1. tetragonal NbTaMnO6 (#102): GGA-PBEsol maximum atom-resolved spin moment 4.284 Bohr magnetons
2. monoclinic FeLi2F5 (#15): r²SCAN maximum atom-resolved spin moment 4.280 Bohr magnetons
3. Ba2OsAlO6 (Fm-3m): TPSS (remark: not the ground state) maximum atom-resolved spin moment 1.909 Bohr magnetons
4. Ni9GaAl2 (P4/mmm), +3% uniaxial strain along [100]: GGA-PBE maximum atom-resolved spin moment 0.250 Bohr magnetons
5. cubic Ga12IrGd4 (#229): PBE+U maximum atom-resolved spin moment 6.930 Bohr magnetons
6. monoclinic GaFeCs2S4 (#5): LDA maximum atom-resolved spin moment 3.299 Bohr magnetons
7. Li3Ni2O2F3 (I4/mmm): r²SCAN maximum atom-resolved spin moment 1.610 Bohr magnetons
8. tetragonal GeNi2O4 (#121), at the lattice parameters of GeCu2O4: AM05 maximum atom-resolved spin moment 0.200 Bohr magnetons [observed: unstrained GeNi2O4 (cubic, Fd-3m): ordered moment = 2.2 μB (for Ni, 4.2 K)]
9. monoclinic iron(II) chloride (#12): PBE+D2 (remark: not the ground state) maximum atom-resolved spin moment 3.431 Bohr magnetons [observed: FeCl2 (R-3m): ordered moment = 4.5 μB (for Fe, neutron diffraction)]
10. vanadium ditelluride, 2D sheet: GGA-PBE maximum atom-resolved spin moment 1.387 Bohr magnetons
11. cubic V3Sr4NaO12 (#229): r²SCAN maximum atom-resolved spin moment 0.000 Bohr magnetons
12. orthorhombic CrAgSiO4 (#62): PBE+U maximum atom-resolved spin moment 2.950 Bohr magnetons
13. orthorhombic V2NaF7 (#65): PBE+U maximum atom-resolved spin moment 1.900 Bohr magnetons
14. orthorhombic CoCdF4 (#65): GGA-PBE maximum atom-resolved spin moment 2.853 Bohr magnetons
15. orthorhombic Ti2WHfO8 (#44), uniaxial strain ε = -1.6% along [010]: GGA-PBEsol maximum atom-resolved spin moment 0.432 Bohr magnetons, strain energy per atom 3.448 meV atom⁻¹, uniaxial normal stress (compression negative) -5.926 GPa
16. monoclinic SbFeO2F2 (#15), +2% (100) biaxial strain: LDA maximum atom-resolved spin moment 4.115 Bohr magnetons
17. orthorhombic VCdCuO4 (#63): PBE+U maximum atom-resolved spin moment 0.000 Bohr magnetons
18. orthorhombic Ni2Sc2Sr4O9 (#69): PBE+U maximum atom-resolved spin moment 1.600 Bohr magnetons
19. monoclinic MnCdTe2 (#6): rSCAN maximum atom-resolved spin moment 4.274 Bohr magnetons
20. orthorhombic CoCd3S4 (#38): GGA-PBEsol maximum atom-resolved spin moment 2.353 Bohr magnetons
21. orthorhombic VRb2F7 (#59): PBE+U maximum atom-resolved spin moment 0.000 Bohr magnetons
22. cubic Fe6Y3Si2 (#229): GGA-PBE maximum atom-resolved spin moment 1.830 Bohr magnetons
23. orthorhombic yttrium chromite, +3.6% shear, axes [100] and [001]: mBJ (remark: not the ground state) maximum atom-resolved spin moment 2.731 Bohr magnetons [observed: unstrained YCrO3 (Pnma): ordered moment = 2.96 μB (for Cr, 4.2 K)]
24. trigonal Mn3CdSe4 (#156), +2.4% biaxial (0001) strain at constant perpendicular cell length: GGA-PBE maximum atom-resolved spin moment 4.307 Bohr magnetons, strain energy per atom 10.28 meV atom⁻¹, half-trace of the in-plane stress tensor (compression negative) 2.494 GPa